## KCo2Hg9 (P6/mmm), +2% uniaxial strain along [1-100]
DFT-PBE results
volume: 25.3 Å³ per atom

## Pt2Au2CdGe (P-6m2), at 3 GPa
PET-OMat-S (machine-learned potential) results
volume: 17.1 Å³ per atom

## cubic RbPbI3
PBE+SOC results
volume: 52.1 Å³ per atom

## WSeTe (P-3m1), P-3m1 ordered phase, 25% dissimilar pairs
PBE+D3(BJ) results
volume: 21.9 Å³ per atom

## Y5Sb3 (P63/mcm), under uniaxial strain of -1% in the [1-100] direction
DFT-PBEsol results
volume: 26.5 Å³ per atom

## ordered Cs0.75Rb0.25 (Fm-3m), +2% (111) biaxial strain
CHGNet 0.3.0 (machine-learned potential) results
volume: 110.2 Å³ per atom

## wurtzite Si0.5Ge0.5 (P63mc)
DFT-PBE results
volume: 21.9 Å³ per atom

## ordered W0.75Mo0.25Se2 (Pmm2), +1.5% (010) biaxial strain
GFN1-xTB (tight binding) results
volume: 19.5 Å³ per atom

## ordered HgS0.5Se0.25Te0.25 (P3m1), P3m1 ordered phase, 20% dissimilar pairs
PET-OMat-S+D3(BJ) (machine-learned potential) results
volume: 29.0 Å³ per atom

## tetragonal AgInS2
DFT (LDA) results
volume: 23.4 Å³ per atom
experiment: volume = 24.16 Å³/atom (diffraction)

## kesterite Cu2ZnSiTe4
MACE-MPA-0 (machine-learned potential) results
volume: 27.6 Å³ per atom

## Li3AuB4C4 (P2/m)
DFT-PBE results
volume: 8.7 Å³ per atom

## MgSn2CdS4 (Cmmm), at 6 GPa
DFT-r2SCAN results
volume: 20.2 Å³ per atom

## W2MoSi4Ge2 (C2), -2.4% (001) biaxial strain
DFT-PBE results
volume: 13.8 Å³ per atom

## ordered KTa0.5Nb0.5S3 (Fm-3m)
SevenNet-0 (machine-learned potential) results
volume: 22.8 Å³ per atom

## BaPd2PSb (P4mm), +1% (001) biaxial strain
DFT-PBE results
volume: 24.1 Å³ per atom